compound  symmetry  case  functional  result  lab value
orthorhombic Al$_2$NiY  Cmcm, orthorhombic  -  the RPA on formation and cohesion (on r2SCAN's orbitals)  formation energy by the RPA -0.67 eV per atom; cohesive energy by the RPA 4.42 eV per atom  -
Cu8Ga7AlO16  C2/m  -  r2SCANh  calculated band gap with spin-orbit coupling 2.30 eV; density 6.21 g/cm³; energy above competing phases 3 meV/atom  -
Cu2HgGeSe2S2  C2  interstitial Ni  r2SCAN, against HSE06's band edges  defect's donor level, below the conduction-band bottom 0.20 eV; defect's deepest level, from the nearer band edge 0.20 eV  -
tetragonal YOF  -  -  r2SCAN+rVV10  calculated band gap 5.50 eV  YOF (R-3m): band gap 7.2 eV (powder)
tetragonal FeMoTa$_6$(114) surface  I4/mmm, tetragonal  -  DFT (r2SCAN)  adsorption energy of H2O by r2SCAN -0.79 eV; adsorption energy of NH3 by r2SCAN -1.12 eV; adsorption energy of H2O less that of NH3 by r2SCAN 0.334 eV  -
LiMgIrGa  F-43m  neutral Mg vacancy, Mg-rich  DFT (r2SCAN)  formation energy 0.97 eV  -
orthorhombic Be$_2$CdTe$_3$  Cmc2$_1$, orthorhombic  -  r2SCAN+rVV10  magnetic moment 0.00 μB/atom  -
rhombohedral La$_3$O$_3$Se  R-3, rhombohedral  -  DFT (r2SCAN)  shear modulus 43 GPa; Young's modulus 111 GPa  -